Calculated properties

Ti4IrZn3 (space group Pmmm) by r2SCAN (remark: doubtful: it relaxed to a cell whose proportions differ from the given one's by over 8%) -> heat of formation -0.4 eV/atom
Ti6O (space group P-31c), +1% biaxial strain in the (0001) plane by SevenNet-0 (machine-learned potential) -> E_strain 1.613 meV/atom, mean biaxial stress (tension positive) 1.629 GPa
tetragonal Na2InAlS4 (space group I-4) by r2SCAN -> calculated minimum direct energy gap 3.251 eV
Co5Fe3 (space group Cmmm) by MEAM (force field) -> mean atomic volume 11 A^3/atom
hexagonal U2Nb (space group P6/mmm) by OFR2 -> D(E) averaged from about 0.2 eV below to about 0.2 eV above EF 1.473 states/eV per atom, Fermi velocity averaged over the Fermi surface 2.334 10⁵ m/s
Pd (space group Fm-3m) by PET-OMat-S (machine-learned potential) -> mean atomic volume 15 A^3/atom [measured: volume 14.75 Å³/atom (diffraction)]
trigonal GaAl2As3 (space group P3m1) by PBEsol -> mean atomic volume 23 A^3/atom
KBaP (space group F-43m) by r2SCAN -> median optical excitation energy 3.869 eV
rhombohedral Sn2Te3 (space group R-3m), (0001)-plane biaxial strain: +2.4% by LDA (remark: doubtful) -> E_strain 3.741 meV/atom
cubic La2CdS4 (space group Fd-3m) by PBEsol -> lowest zone-center optical phonon frequency (negative if imaginary) 19.54 cm-1
H6FeO3F3 (space group R3m) by r2SCAN (remark: not the ground state; doubtful) -> electron band mass 9.08 m₀
orthorhombic BeSiP2 (space group Amm2) by PBEsol -> heat of formation -0.3 eV/atom
cubic Cr6RuPd (space group Pm-3) by OFR2 -> calculated bandgap energy 0.0 eV
orthorhombic Al4NP2Sb (space group Amm2) by PET-OMat-S (machine-learned potential) -> Debye temperature ΘD from the average sound velocity 416.9 K
cubic BaNbS3 (space group Pm-3m) by LDA+SOC -> mean atomic volume 22 A^3/atom
cubic MgTaRu2 (space group Fm-3m) by RPA@r2SCAN (remark: doubtful: it includes the strain energy of another functional's geometry) -> heat of formation -0.3 eV/atom